Computed values

With HSE, we obtain for TaVSe5 [I4mm, no. 107] a net moment of 0.1 μB/atom.
Calculations on VWN2 [Pmm2, no. 25] with TPSS yield a density of states within about 0.2 eV of the Fermi level of 0.465 states/eV per atom.
Calculations on disilver selenide [I4/mmm, no. 139] (-0.5% biaxial strain in the (001) plane) with GGA-PBE (remark: without LO-TO splitting) yield a top optical phonon of 69 cm-1.
With MACE-MPA-0 (machine-learned potential), we obtain for lanthanum scandium oxide [P21/m, no. 11] a volume of 16 Å³/atom. Experimentally, LaScO3 (Pnma) has a volume of 13.31 Å³/atom (diffraction).
With GGA-PBEsol, we obtain for BaCa2Ti3O9 [Cmmm, no. 65] (on the lattice of BaSr2Ti3O9) (remark: doubtful) a hole mass (harmonic mean over directions) of 1.140 m_e.
Calculations on zinc-blende CdSe [F-43m] (+1.5% biaxial strain in the (111) plane, other dimensions held) with PBE+D3(BJ) yield a calculated band gap of 0.4 eV. Experiment gives unstrained CdSe (zinc blende, F-43m) a band gap of 1.71 eV.
Calculations on HfTiI8 [C2, no. 5] with DFT-LDA (remark: doubtful: it includes the strain energy of another functional's geometry) yield an energy of formation of -1.2 eV/atom.
Calculations on TiNi3Al2 [P-3m1, no. 164] with PET-OMat-S (machine-learned potential) yield a volume of 13 Å³/atom.
Calculations on GdZnPO [R-3m, no. 166] (+1% uniaxial strain along [1-100]) with MACE-MPA-0 (machine-learned potential) yield an energy relative to the unstrained cell of 0.730 meV/atom and a uniaxial stress, positive in tension of 1.365 GPa.
Calculations on W2MoO9 [Cmmm] with GGA-PBEsol yield a shear modulus (Hill average) of 113.1 GPa and a Young's modulus (Hill average) of 280.5 GPa.
With rSCAN, we obtain for CdAl4O7 [C2/c, no. 15] a mean electron mass of 0.42 m_e.
Calculations on lithium metaniobate [C2/m, no. 12] with GGA-PBE (remark: doubtful: it includes the strain energy of another functional's geometry) yield an energy relative to the R-3 structure of 27.01 meV/atom.
Calculations on In3AlNSb3 [Pmm2, no. 25] (-1% biaxial strain in the (001) plane) with GGA-PBE yield a density of states within about 0.2 eV of the Fermi level of 0.238 states/eV per atom, an energy relative to the unstrained cell of 1.194 meV/atom and a mean in-plane stress, positive in tension of -0.632 GPa.
With SevenNet-0 (machine-learned potential), we obtain for ZnSn3Te4 [Pm-3m, no. 221] (remark: without LO-TO splitting) a top optical phonon of 77 cm-1.
With GGA-PBEsol, we obtain for HgGa3 [P63/mmc] (remark: doubtful) a density of states within about 0.2 eV of the Fermi level of 0.349 states/eV per atom.
Calculations on NaBiTe2 [I41/amd, no. 141] (+4.5% shear strain between [110] and [001]) with MACE-MPA-0 (machine-learned potential) (remark: doubtful: the cells may differ in a second way, such as a distortion that only some of them made, so their differences needn't come from the stated change) yield an energy relative to the unstrained cell of -3.466 meV/atom and a shear stress of 0.314 GPa.
Calculations on MnFe2Pt3Ni6 [Pmm2, no. 25] (+4.5% shear strain between [001] and [100]) with r²SCAN yield a net moment of 1.3 μB/atom.
With r²SCAN, we obtain for Si6C5Ge [Pmm2, no. 25] a density of states within about 0.4 eV of the Fermi level of 0.072 states/eV per atom.
With r²SCAN+D3(BJ), we obtain for W3NbS5Se3 [P3m1, no. 156] a volume of 19 Å³/atom.
Calculations on La2RuGaO6 [I4/m] with MACE-MPA-0 (machine-learned potential) (remark: without LO-TO splitting) yield a top optical phonon of 622 cm-1.
With GFN1-xTB (tight binding), we obtain for dibismuth tritelluride [R-3m, no. 166] (-1.2% biaxial strain in the (0001) plane) an energy relative to the unstrained cell of 1.168 meV/atom and a mean in-plane stress, positive in tension of -0.515 GPa.
With PBE+U, we obtain for Li4CrVO6 [C2/c, no. 15] a net moment of 0.2 μB/atom.
With GGA-PBE, we obtain for Li2VAlO4 [P2/m, no. 10] a volume of 9 Å³/atom.
With DFT-LDA, we obtain for In2PSb [R-3m] a bulk modulus of 70 GPa.
Calculations on a free-standing 2D crystal of MoReS4 (-0.8% biaxial strain in its plane) with GGA-PBE yield a mean distance to the nearest neighbour of 2.394 Å, a height between the outermost atoms of 3.300 Å, a shortest distance from Mo to its first shell of neighbours of 2.407 Å and a longest distance from Mo to its first shell of neighbours of 2.461 Å.
With PET-OMat-S+D3(BJ) (machine-learned potential), we obtain for AgAuTe [Cmcm, no. 63] (-4.5% uniaxial strain along [001], other dimensions held) (remark: doubtful: it relaxed to a cell whose proportions differ from the given one's by over 8%) an energy relative to the unstrained cell of 3.367 meV/atom and a uniaxial stress, positive in tension of -1.085 GPa.
With SevenNet-l3i5 (machine-learned potential), we obtain for Ga5P4As [R3m, no. 160] a bulk modulus of 69 GPa.
With GGA-PBE, we obtain for BaSrMgReO6 [F-43m] a density of 6.692 g/cm³, a mean distance to the nearest neighbour of 2.143 Å, a lattice constant a of 8.080 Å and a mean distance from the Re site to its 6 nearest neighbours of 1.945 Å.
With r²SCAN+rVV10, we obtain for PdCo3GeSi3 [R3, no. 146] (+2% biaxial strain in the (0001) plane) a volume of 12 Å³/atom.
With r²SCAN, we obtain for In7AlP8 [P-42m, no. 111] a hole mass (harmonic mean over directions) of 0.208 m_e.
Calculations on Ga2BAs3 [P3m1, no. 156] with GGA-PBE yield a lattice constant a of 3.863 Å, a lattice constant c of 9.560 Å, a density of 5.040 g/cm³, a mean distance to the nearest neighbour of 2.291 Å, a shortest distance from As to its first shell of neighbours of 2.081 Å and a longest distance from As to its first shell of neighbours of 2.488 Å.
With RPBE, we obtain for CdMn3Se4 [P-3m1, no. 164] (at 1.5 GPa) a largest spin moment on one atom of 4.188 μB.